Calculations on the (10-10) surface of SrIrZn2 [P63/mmc] (7.4 Å film) with r2SCAN+D3(BJ) (remark: doubtful) yield a density of states within about 0.2 eV of the Fermi level of 0.346 states/eV per atom.
Calculations on a MnCo3B2(110) slab [Fmm2, No. 42] (thickness t = 5.4 Å) with r2SCAN yield a mean distance to the nearest neighbour of 2.034 Å, a distance between the film's outermost nuclei of 4.585 Å and a shortest distance between two atoms of 1.947 Å.
With r2SCAN, we obtain for a Ca2AgGaN(001) slab [P21/m, No. 11] (thickness t = 22.1 Å) a density of states within about 0.2 eV of the Fermi level of 0.297 states/eV per atom.
Calculations on the (110) surface of Sc2InAlN4 [P4/mmm] (11.1 Å film) with r2SCAN+D3(BJ)-ATM yield an electron affinity of 3.1 eV.
Calculations on a neutral Pt-on-Au antisite in Pt5Au4 [I4/mmm] (27-atom cell, Pt-rich) with HSE06 (remark: doubtful: it includes the strain energy of another functional's geometry) yield a defect formation energy of 0.2 eV.
With HSE06, we obtain for the neutral point defect V_{Te} in FrRb3Te2 [P-4m2, No. 115] (supercell size: 24 atoms) a calculated widest gap near the Fermi level of 1.388 eV and a calculated gap between filled and empty levels of 0.772 eV.
With PBEsol, we obtain for Ag2SnTiS4 [Pmn21, No. 31] an energy of formation of -0.6 eV per atom.
Calculations on the point defect Cr_{Mo} in W2MoTe6 [P-6m2, No. 187] (site fraction 1/4) with MACE-MPA-0 (machine-learned potential) (remark: doubtful: it includes the strain energy of another functional's geometry) yield a substitution energy of 1.1 eV.
With PBEsol, we obtain for the neutral point defect V_{Cl} in a sheet of ZrBrCl (supercell size: 36 atoms) an electron affinity of 3.9 eV.
With PBEsol, we obtain for MgSc2Zn [Fm-3m] a volume of 20 Å³ per atom.
With rVV10, we obtain for neutral vanadium on the Se site (site 2 of 3) in Mo3VS5Se3 [Pm, No. 6] (supercell size: 24 atoms) a density of states within about 0.4 eV of the Fermi level of 0.245 states/eV per atom, a spin polarisation near the Fermi level of 3.46 %, a net spin moment of the cell of 0.784 μB and a largest spin moment on one atom of 0.522 μB.
Calculations on InMnF3 [Ama2, No. 40] with r2SCAN (remark: not the ground state) yield a largest spin moment on one atom of 4.270 μB.
With r2SCAN, we obtain for Co3Pt13 [Amm2] a lattice constant a of 5.457 Å, a lattice constant b of 9.141 Å and a lattice constant c of 9.468 Å.
With HSE06, we obtain for Se2Te [C2] a median energy of the optical transitions of 2.309 eV.
With HSE06, we obtain for the (10-10) surface of Sc6ZnTe2 [P-62m] (6.7 Å film) a density of states within about 0.2 eV of the Fermi level of 0.807 states/eV per atom.
Calculations on Rb2LiVS4 [Fddd, No. 70] with PBEsol yield a lattice constant a of 5.767 Å, a lattice constant b of 13.05 Å and a lattice constant c of 23.00 Å. Experiment gives it a = 5.813, b = 13.083, c = 23.164 Å (diffraction, on the paper's own axes).